Computed values

According to DFT (PBEsol), SrCd2O3 (Cmmm) has a density of 6.211 g/cm³, a mean distance to the nearest neighbour of 2.235 Å, a lattice constant a of 4.482 Å, a lattice constant b of 12.63 Å, a lattice constant c of 3.404 Å and a mean distance from the Cd site to its 4 nearest neighbours of 2.204 Å.

At the DFT (PBE) level, Pt4SiGe3 (R3) shows a density of 13.04 g/cm³, a mean distance to the nearest neighbour of 2.534 Å, a lattice constant a of 7.240 Å, a lattice constant c of 8.634 Å and a mean distance from the Pt site to its 13 nearest neighbours of 2.999 Å.

According to DFT (PBEsol), Pb3NP (Pm-3m) has a density of 9.399 g/cm³, a mean distance to the nearest neighbour of 2.654 Å, a lattice constant a of 4.902 Å and a mean distance from the Pb site to its 2 nearest neighbours of 2.451 Å.

At the DFT (PBEsol) level, AlV3O6 (No. 6) shows a density of 4.608 g/cm³, a mean distance to the nearest neighbour of 1.913 Å, a lattice constant a of 5.494 Å, a lattice constant b of 3.077 Å, a lattice constant c of 6.163 Å and a β of the conventional cell of 107.5 °.

According to rev-vdW-DF2, Pb4C3Ge (No. 156) has a density of 8.886 g/cm³, a mean distance to the nearest neighbour of 2.371 Å, a lattice constant a of 3.889 Å, a lattice constant c of 13.38 Å and a mean distance from the Pb site to its first shell of neighbours of 2.347 Å.

At the PBE+D3(BJ) level, ZrSnSe4 (P2/m) shows a density of 5.780 g/cm³, a mean distance to the nearest neighbour of 2.698 Å, a lattice constant a of 5.975 Å, a lattice constant b of 3.772 Å, a lattice constant c of 6.706 Å and a β of the conventional cell of 92.15 °.

According to DFT (PBEsol), CuAu-type IrNb has a density of 15.22 g/cm³, a mean distance to the nearest neighbour of 2.783 Å, a lattice constant a of 2.843 Å, a lattice constant c of 3.849 Å and a mean distance from the Nb site to its 12 nearest neighbours of 2.803 Å. When IrNb (P4/mmm) is measured, the density is 15.2 g/cm³ (L1_0) and a = 2.85, c = 3.861 Å (diffraction).

At the DFT (PBE) level, Ge2Sc2STe4 (No. 8) shows a density of 5.174 g/cm³, a mean distance to the nearest neighbour of 2.750 Å, a lattice constant a of 13.04 Å, a lattice constant b of 5.854 Å, a lattice constant c of 9.109 Å and a β of the conventional cell of 134.1 °.

According to DFT (PBEsol), TiTaGe2 (No. 25) has a density of 9.659 g/cm³, a mean distance to the nearest neighbour of 2.706 Å, a lattice constant a of 2.973 Å, a lattice constant b of 4.212 Å, a lattice constant c of 5.135 Å and a mean distance from the Ge site to its 12 nearest neighbours of 2.842 Å.

At the rev-vdW-DF2 level, SbBN2 (No. 187) shows a density of 4.502 g/cm³, a mean distance to the nearest neighbour of 1.871 Å, a lattice constant a of 3.054 Å, a lattice constant c of 22.00 Å and a mean distance from the Sb site to its 3 nearest neighbours of 1.978 Å.

At the PBE+D3(BJ) level, ScAlO3 (scandium aluminate) (No. 160) shows a density of 3.569 g/cm³, a mean distance to the nearest neighbour of 1.977 Å, a lattice constant a of 3.243 Å, a lattice constant c of 18.38 Å and a mean distance from the Sc site to its 4 nearest neighbours of 1.934 Å. Measurements on ScAlO3 (perovskite, Pnma) find a density of 4.28 g/cm³.

According to r2SCAN meta-GGA, ordered Hf0.25Zr0.75O2 (No. 21) has a density of 5.625 g/cm³, a mean distance to the nearest neighbour of 2.067 Å, a lattice constant a of 5.669 Å, a lattice constant b of 10.66 Å, a lattice constant c of 5.669 Å and a mean distance from the Zr site to its 6 nearest neighbours of 2.099 Å.

According to DFT (PBEsol), SrPbTi2O6 (No. 25) has a density of 6.646 g/cm³, a mean distance to the nearest neighbour of 2.027 Å, a lattice constant a of 3.895 Å, a lattice constant b of 7.802 Å, a lattice constant c of 4.000 Å and a mean distance from the Sr site to its 12 nearest neighbours of 2.761 Å.

At the DFT (PBEsol) level, Pb2TeS (Imma) shows a density of 8.338 g/cm³, a mean distance to the nearest neighbour of 2.988 Å, a lattice constant a of 7.487 Å, a lattice constant b of 7.753 Å, a lattice constant c of 7.879 Å and a mean distance from the Pb site to its first shell of neighbours of 3.326 Å.

According to DFT (PBEsol), Co4TaZrSi4 (No. 12) has a density of 8.071 g/cm³, a mean distance to the nearest neighbour of 2.319 Å, a lattice constant a of 10.27 Å, a lattice constant b of 3.645 Å, a lattice constant c of 7.293 Å and a β of the conventional cell of 110.8 °.

At the DFT (PBE) level, Cu3Au-type ScPt3 shows a density of 16.31 g/cm³, a mean distance to the nearest neighbour of 2.831 Å, a lattice constant a of 4.004 Å and a mean distance from the Pt site to its 12 nearest neighbours of 2.831 Å. In the lab, it shows a = 3.958 Å (ordered Cu3Au type).

According to DFT (PBE), Sc4Ti3O12 (No. 148) has a density of 4.135 g/cm³, a mean distance to the nearest neighbour of 2.001 Å, a lattice constant a of 5.217 Å, a lattice constant c of 26.34 Å and a mean distance from the Sc site to its first shell of neighbours of 2.325 Å.

At the DFT (PBEsol) level, Pb2ZrRuO6 (No. 107) shows a density of 8.873 g/cm³, a mean distance to the nearest neighbour of 2.110 Å, a lattice constant a of 5.711 Å, a lattice constant c of 8.064 Å and a mean distance from the Ru site to its 6 nearest neighbours of 1.964 Å.

At the rev-vdW-DF2 level, PbCl2 (lead(II) chloride) (No. 186) shows a density of 5.074 g/cm³, a mean distance to the nearest neighbour of 2.922 Å, a lattice constant a of 4.404 Å, a lattice constant c of 10.84 Å and a mean distance from the Cl site to its 3 nearest neighbours of 2.925 Å. Measurements on PbCl2 (cotunnite, Pnma) find a density of 5.98 g/cm³.

At the DFT (PBE) level, CoCu2Al (No. 123) shows a density of 7.194 g/cm³, a mean distance to the nearest neighbour of 2.513 Å, a lattice constant a of 3.007 Å, a lattice constant c of 5.438 Å and a mean distance from the Co site to its 14 nearest neighbours of 2.678 Å.

At the DFT (PBE) level, Pb2SrF6 (No. 139) shows a density of 6.103 g/cm³, a mean distance to the nearest neighbour of 2.356 Å, a lattice constant a of 4.750 Å, a lattice constant c of 14.86 Å and a mean distance from the Sr site to its 6 nearest neighbours of 2.391 Å.

According to DFT (PBE), NiAs-type MoN (P63/mmc) has a density of 8.981 g/cm³, a mean distance to the nearest neighbour of 2.176 Å, a lattice constant a of 2.924 Å, a lattice constant c of 5.493 Å and a mean distance from the Mo site to its 6 nearest neighbours of 2.176 Å. In experiments on MoN (phase not stated), the density is 9.18 g/cm³.

At the DFT (PBE) level, ordered SrZn2.5Cd2.5 (No. 187) shows a density of 6.477 g/cm³, a mean distance to the nearest neighbour of 2.868 Å, a lattice constant a of 5.908 Å, a lattice constant c of 9.025 Å and a mean distance from the Zn site to its first shell of neighbours of 2.820 Å.

At the DFT (PBEsol) level, HfWO5 (I4mm) shows a density of 5.472 g/cm³, a mean distance to the nearest neighbour of 1.867 Å, a lattice constant a of 5.279 Å, a lattice constant c of 9.634 Å and a mean distance from the Hf site to its 5 nearest neighbours of 2.000 Å.

At the DFT (PBEsol) level, Y2InAs3 (P-6m2) shows a density of 5.989 g/cm³, a mean distance to the nearest neighbour of 2.873 Å, a lattice constant a of 4.019 Å, a lattice constant c of 10.26 Å and a mean distance from the In site to its 6 nearest neighbours of 2.866 Å.

At the DFT (PBE) level, Pb2ZnSTe2 (No. 156) shows a density of 5.887 g/cm³, a mean distance to the nearest neighbour of 2.800 Å, a lattice constant a of 4.156 Å, a lattice constant c of 14.47 Å and a mean distance from the Pb site to its 4 nearest neighbours of 3.191 Å.

At the DFT (PBE) level, MoZn3 (Pm-3m) shows a density of 8.413 g/cm³, a mean distance to the nearest neighbour of 2.732 Å, a lattice constant a of 3.863 Å and a mean distance from the Mo site to its 12 nearest neighbours of 2.732 Å.

According to DFT (PBE), RuTaO4 (Cmmm) has a density of 8.304 g/cm³, a mean distance to the nearest neighbour of 2.011 Å, a lattice constant a of 6.682 Å, a lattice constant b of 6.734 Å, a lattice constant c of 3.075 Å and a mean distance from the Ru site to its 6 nearest neighbours of 2.049 Å.

According to DFT (PBEsol), Al3As2P (Cmc21) has a density of 3.284 g/cm³, a mean distance to the nearest neighbour of 2.399 Å, a lattice constant a of 11.88 Å, a lattice constant b of 6.856 Å, a lattice constant c of 6.502 Å and a mean distance from the As site to its 4 nearest neighbours of 2.457 Å.

According to PBE+D3(BJ), ZrGeS3Se (No. 156) has a density of 4.435 g/cm³, a mean distance to the nearest neighbour of 2.513 Å, a lattice constant a of 3.545 Å, a lattice constant c of 11.66 Å and a mean distance from the Zr site to its 6 nearest neighbours of 2.594 Å.

According to DFT (PBEsol), InAlAsP (No. 25) has a density of 4.280 g/cm³, a mean distance to the nearest neighbour of 2.451 Å, a lattice constant a of 4.066 Å, a lattice constant b of 4.093 Å, a lattice constant c of 5.773 Å and a mean distance from the Al site to its 4 nearest neighbours of 2.430 Å.

At the DFT (PBEsol) level, SrPbHf2O6 (No. 38) shows a density of 9.066 g/cm³, a mean distance to the nearest neighbour of 2.148 Å, a lattice constant a of 4.122 Å, a lattice constant b of 8.159 Å, a lattice constant c of 8.145 Å and a mean distance from the Sr site to its 8 nearest neighbours of 2.769 Å.